Calculated properties

compound	symmetry	case	theory	remark	result	observed
α-LiAlO2	R-3m	+2.4% biaxial strain in the (0001) plane	GW (G0W0@PBEsol)	-	calculated smallest valence-to-conduction band gap at the same k-point 8.624 eV	-
Mo6NaSe8	R-3, No. 148	+2% biaxial strain in the (10-10) plane	MACE-MPA-0 (machine-learned potential)	-	volume per atom 22.0 Å³ per atom	unstrained Mo6NaSe8 (R-3): volume 20.66 Å³/atom (300 K, diffraction)
HInO2	Pmn2_1, No. 31	-3.6% biaxial strain in the (001) plane	PBE0@PBE	-	calculated band gap 4.15 eV	HInO2 (Pmn21): optical gap 3.7 eV (at an unstated temperature, by diffuse reflectance, on a powder)
SrNb2V2O11	R-3m	-	PBE+U	-	volume per atom 15.7 Å³ per atom	-
CoCrCuFe	F-43m, No. 216	-	GGA-PBEsol	doubtful	crystal density 8.350 g/cm^3; average nearest-neighbor distance 2.459 Å; average Cu-site bond length (8 nearest neighbors) 2.459 Å	-
Mo4HgPb	C2/m	-	r²SCAN	doubtful: it includes the strain energy of another functional's geometry	E_f 0.45 eV/atom	-
AuInMnNi	P-43m, No. 215	-	LDA	-	density of states within about 0.4 eV of the Fermi energy 0.495 states/eV per atom; DOS spin polarization near EF -8.33 %; maximum local spin moment 3.534 μB	-
Mn3IrN	P-4m2	-2.4% uniaxial strain along [100], other dimensions held	GGA-PBE	-	average nearest-neighbor distance 2.052 Å; d_min(Mn–first shell) 1.891 Å; longest Mn bond length in the first coordination shell 1.935 Å	-
Ag2AlAsCo2	P3m1, No. 156	-	PET-OMat-S (machine-learned potential)	-	shear modulus (VRH average) 25.24 GPa; Young's modulus (Voigt–Reuss–Hill average) 69.33 GPa; elastic constant C11 173.1 GPa; elastic constant C12 92.39 GPa; elastic constant C13 73.65 GPa; elastic constant C33 83.08 GPa	-
RbClF2	R-3m	-	GGA-PBEsol	-	bulk modulus K 22 GPa	-
Bi2O6W	Cmce, No. 64	+1% uniaxial strain along [001]	GGA-PBEsol	-	lattice parameter a 5.348 Å; unit-cell edge length b 16.59 Å; lattice parameter c 5.450 Å; crystal density 9.586 g/cm^3; average nearest-neighbor distance 2.054 Å; d_min(O–first shell) 1.890 Å	unstrained Bi2O6W (Pca21): density 9.5 g/cm³
C3Ge2Si5	I-4m2, No. 119	-	PBE+D3(BJ)	-	density of states within about 0.2 eV of the Fermi energy 0.207 states/eV per atom	-
ordered AgGaSe0.5S1.5	P1, No. 1	-1.2% biaxial strain in the (001) plane	PBE0	-	calculated band gap 0.00 eV	-
GeC3O8	C2	+1% uniaxial strain along [100]	GGA-PBEsol	-	directionally averaged hole effective mass (harmonic mean) 2.030 mₑ; strain-induced change in total energy 0.250 meV per atom; uniaxial stress (+ tensile, − compressive) 1.294 GPa	-
Heusler GeMnNi2	-	-	r²SCAN	-	elastic constant C12 169.4 GPa; elastic constant C44 90.26 GPa; maximum local spin moment 3.678 μB; VRH Poisson's ratio 0.405	-
Cs2CuF6	Fm-3m, No. 225	-3% uniaxial strain along [111]	GGA-PBE	-	volume per atom 20.9 Å³ per atom	unstrained Cs2CuF6 (Fm-3m): volume 19.41 Å³/atom (diffraction)
O7ScSi2Y	C2, No. 5	+1.2% biaxial strain in the (001) plane	GGA-PBEsol	-	calculated smallest valence-to-conduction band gap at the same k-point 4.802 eV	-
ordered W0.5Mo0.5Se2	-	isolated sheet, +0.5% biaxial strain in its plane	GFN1-xTB (tight binding)	-	effective mass of electrons 0.56 mₑ	-
ordered In0.375Al0.625N	P3m1, No. 156	-	PET-OMAD-S+D3(BJ) (machine-learned potential)	-	volume per atom 12.1 Å³ per atom	-
AsFeO3	R3m, No. 160	+6.75% shear strain between [1-100] and [0001]	LDA	-	total magnetic moment per atom 0.00 μ_B/atom	-
fluorite-type PtSn2	-	-	GGA-PBEsol	-	volume per atom 22.4 Å³ per atom	volume 22.19 Å³/atom (diffraction)
C2SiW	P6_3mc, No. 186	+3% uniaxial strain along [11-20]	CHGNet 0.3.0 (machine-learned potential)	-	volume per atom 11.6 Å³ per atom	-
AsSe3Tl3	R3m, No. 160	+2% biaxial strain in the (10-10) plane, other dimensions held	HSE06@PBE	-	calculated smallest valence-to-conduction band gap at the same k-point 1.617 eV	unstrained AsSe3Tl3 (R3m): band gap 1.3 eV
MgZnSn2O6	R3	+3% biaxial strain in the (11-20) plane	GGA-PBE	-	effective mass of electrons 0.22 mₑ	-
Cd2MgS3	I-4m2	on the lattice of Cd2MgSe3	HSE06@PBE	-	calculated band gap 2.28 eV	-
Mo2SSe3	-	sheet, +0.75% biaxial strain in its plane	GFN1-xTB (tight binding)	without LO-TO splitting	ω_max(Γ) 352 cm^-1	-
ordered Sn0.5Si0.5C	P3m1, No. 156	-	MACE-MPA-0 (machine-learned potential)	-	E_f 0.37 eV/atom	-
β-O7Si2Y2	C2/m, No. 12	-	GGA-PBE	-	E_f -3.26 eV/atom	-
TiVCN	P4/mmm	-	WC	-	E_f -1.33 eV/atom	-
zinc-blende SiGe	F-43m	-	SevenNet-0 (machine-learned potential)	without LO-TO splitting	ω_max(Γ) 331 cm^-1	Si0.5Ge0.5 (diamond-type random alloy, Fd-3m): highest zone-centre phonon 490 cm⁻¹ (film, 300 K, Raman scattering)
ordered Sn0.25Si0.75	P-4m2, No. 115	on the lattice of GeSi3	GGA-PBEsol	-	minimum optical phonon frequency ω_min at the Γ point (imaginary modes negative) 39.06 cm^-1	-
CdMn3Te4	P-3m1	-	LDA	not the ground state	calculated band gap 0.00 eV	-